Calculated properties

When Cs4PtCO3 [Cm, No. 8] is calculated with HSE06 hybrid DFT, the calculated E_gap is 2.97 eV.

When PbGeF8 [C2/m, No. 12] is calculated with HSE06 hybrid DFT, the calculated E_gap is 4.79 eV.

We ran HSE06 with spin-orbit coupling on TlBO3 [R-3c, No. 167] and found that its calculated E_gap is 2.32 eV.

We ran r2SCAN meta-GGA on Np2Zr3Si4 [P21, No. 4] and found that its calculated E_gap is 0.00 eV.

Experiment gives CdIn2Te4 (I-4) a band gap of 1.2 eV (295 K, photocurrent spectroscopy). We ran HSE06 hybrid DFT on defect stannite CdIn2Te4 and found that its calculated E_gap is 1.35 eV.

We ran DD-r2SCANH with spin-orbit coupling on (H3O)2ThBr6 [P321, No. 150] and found that its calculated E_gap is 6.28 eV.

In experiments on NbO2 (distorted rutile, body-centred tetragonal, I41/a), the band gap is 0.85 eV (film, optical absorption). When NbO2 [I41/a, No. 88] is calculated with r2SCAN meta-GGA, the calculated E_gap is 0.51 eV.

We ran GW (G0W0@HSE06) on La(BrO)(CO3) [Amm2, No. 38] and found that its calculated E_gap is 5.32 eV.